First-principles data

Task: estimate the hybrid DFT (HSE06) result for PbSe (lead selenide) (I4/m).
Answer: calculated E$_{g}$^dir 1.79 eV
Experiment gives PbSe (rocksalt, Fm-3m) a smallest direct gap of 0.29 eV (300 K, direct).

Q: What does DFT (r2SCAN) give for Mg$_{2}$AgAu$_{4}$Pb (P6$_{3}$/mmc)?
A: The incompressibility is 83 GPa.

Q: What does DFT (r2SCAN) give for Fe$_{2}$OCl$_{4}$ (C2/m)?
A: The calculated band gap E$_{g}$ is 2.09 eV.

Q: What does r2SCAN+rVV10 give for Mn2Al2O5(OH)3 (Pm)?
A: The maximum on-site magnetic moment is 3.22 μ_B, the saturation magnetisation μ_0M_s is 0.00 T and the magnetic energy difference ΔE = E$_{other}$ − E$_{FM}$ (lowest-energy other order) is -31 meV per magnetic atom.

Task: estimate the r2SCAN+rVV10 result for ordered CuI$_{0.5}$Br$_{0.5}$ (P4/nmm).
Answer: cell volume per atom 23.7 Å3/atom

Q: What does r2SCAN+rVV10 give for TlVMo3S8 (R-3m)?
A: The total magnetic moment per atom is 0.00 Bohr magnetons per atom.

Task: estimate the DFT (r2SCAN) result for FeHfO$_{3}$ (Cmcm).
Answer: total magnetic moment per atom 0.00 Bohr magnetons per atom

Task: estimate the DFT (r2SCAN) result for TlFeSe$_{2}$ (Pna2$_{1}$).
Answer: heat of formation -0.43 eV/atom

Q: What does DFT (r2SCAN) give for RbAu$_{3}$Se$_{2}$ (P-3m1)?
A: The total magnetic moment per atom is 0.00 Bohr magnetons per atom.

Q: What does DFT (r2SCAN) give for UCo2 (Fd-3m)?
A: The cell volume per atom is 13.6 Å3/atom.
Measurements on it find a volume of 14.16 Å³/atom (diffraction).

Q: What does DFT (r2SCAN) give for YIrAl (Pnma)?
A: The total magnetic moment per atom is 0.00 Bohr magnetons per atom.

Task: estimate the r2SCAN+rVV10 result for Ti$_{3}$O$_{4}$F$_{3}$ (Pmmm).
Answer: cell volume per atom 12.4 Å3/atom